{"compound": "barium titanium vanadium sulfide Ba2TiVS6", "space_group": "P-3m1", "system": "under biaxial strain of +2.25% in the (0001) plane, other dimensions fixed", "method": "optB88-vdW", "calculated band gap [eV]": 0.0}
{"compound": "intermetallic Li2AuSn", "space_group": "F-43m", "system": "under 6 GPa pressure", "method": "SCAN", "calculated band gap [eV]": 0.0}
{"compound": "InGa7PAs7", "space_group": "Cm", "system": "(001) in-plane biaxial strain of +2%", "method": "PBEsol+D3(BJ)", "calculated band gap [eV]": 0.0}
{"compound": "CsTaS3", "space_group": "P63mc", "system": "on the lattice of CsTaSe3", "method": "DFT (r2SCAN)", "calculated band gap [eV]": 0.9}
{"compound": "intermetallic CuZr2", "space_group": "C2/m", "system": "(010) in-plane biaxial strain of -1.2%", "experimental value": "unstrained CuZr2 (I4/mmm): band gap 0 eV (a metal, no gap)", "method": "DFT-PBE", "calculated band gap [eV]": 0.0}
{"compound": "ferroelectric LiTaO3", "space_group": "R3c", "system": "+1.2% biaxial strain in the (11-20) plane", "experimental value": "unstrained LiTaO3 (R3c): band gap 4.6 eV", "method": "DFT (LDA)", "calculated band gap [eV]": 3.6}
{"compound": "CdZnSSe", "space_group": "Pmm2", "experimental value": "Cd0.5Zn0.5S0.5Se0.5 (wurtzite, P63mc): band gap 2.43 eV (film, 300 K, optical transmission)", "method": "HSE06@PBE", "calculated band gap [eV]": 1.8}
{"compound": "Ru2NbN3", "space_group": "P-3m1", "method": "DFT-PBE", "calculated band gap [eV]": 0.0}
{"compound": "lead tin telluride Pb4SnTe5", "space_group": "I4/mmm", "experimental value": "Pb0.8Sn0.2Te (alloy, Fm-3m): band gap 0.21 eV (300 K, p-type, electrolyte contact, near-surface region, capacitance-voltage extrapolation)", "method": "HSEsol", "calculated band gap [eV]": 0.7}
{"compound": "LiAc4HgGe2", "space_group": "R-3m", "system": "+1% uniaxial strain along [0001]", "method": "DFT (r2SCAN)", "calculated band gap [eV]": 0.0}
{"compound": "gallium aluminum oxide GaAlO3", "space_group": "R3c", "experimental value": "GaAlO3 (alloy, R-3c): band gap 6.45 eV (film, XPS energy-loss onset)", "method": "GLLB-SC", "calculated band gap [eV]": 6.0}
{"compound": "strontium chromium silicide SrCrSi2", "space_group": "I4/mmm", "system": "under 4 GPa pressure", "method": "DFT (LDA)", "calculated band gap [eV]": 0.0}
{"compound": "intermetallic CrGa4", "space_group": "C2/m", "system": "under biaxial strain of +2% in the (001) plane, other dimensions fixed", "method": "DFT (LDA)", "calculated band gap [eV]": 0.0}
{"compound": "thallium sodium lithium chloride TlNaLi2Cl6", "space_group": "Pmm2", "system": "under 4.5 GPa pressure", "method": "vdW-DF2", "remark": "doubtful: the gap is so narrow that the bands may be crossed or inverted", "calculated band gap [eV]": 0.1}
{"compound": "aluminum tantalum oxide AlTaO4", "space_group": "Cmmm", "method": "hybrid DFT (HSE06)", "calculated band gap [eV]": 3.4}
{"compound": "lithium titanium oxide Li4TiO4", "space_group": "Cmcm", "system": "under uniaxial strain of +1% in the [001] direction", "method": "HSE03", "remark": "doubtful: the step to a band edge, which was taken from another method's bands, may not hold here", "calculated band gap [eV]": 6.0}
{"compound": "SrGaSi2", "space_group": "P4/mmm", "system": "at 0.5 GPa", "method": "DFT-PBE", "calculated band gap [eV]": 0.0}
{"compound": "In7PAs6", "space_group": "R3", "method": "r2SCAN+D3(BJ)", "calculated band gap [eV]": 0.3}
{"compound": "SnO2", "space_group": "P42/nmc", "experimental value": "SnO2 (P42/mnm): band gap 3.59 eV", "method": "GW (G₀W₀@LDA)", "calculated band gap [eV]": 1.6}
{"compound": "Zn2TeSe", "space_group": "P-4m2", "system": "under biaxial strain of +1% in the (100) plane, other dimensions fixed", "experimental value": "unstrained ZnSe0.5Te0.5 (alloy, F-43m): band gap 2.3 eV", "method": "HSE06@PBE", "calculated band gap [eV]": 1.6}
{"compound": "Ti3SiGe4", "space_group": "P-43m", "system": "in the Sn3SiGe4 lattice", "method": "HSEsol", "calculated band gap [eV]": 0.4}
{"compound": "potassium niobium oxide KNbO3", "space_group": "Pm-3m", "system": "(001) in-plane biaxial strain of +3%", "method": "GW (G₀W₀@PBE)", "calculated band gap [eV]": 2.0}
{"compound": "Zn4SSeTe2", "space_group": "P3m1", "method": "GW (G₀W₀@PBEsol)", "calculated band gap [eV]": 1.2}
{"compound": "high quartz (SiO2)", "experimental value": "SiO2 (phase not stated): band gap 9.0 eV (300 K)", "method": "hybrid DFT (HSE06)", "calculated band gap [eV]": 7.3}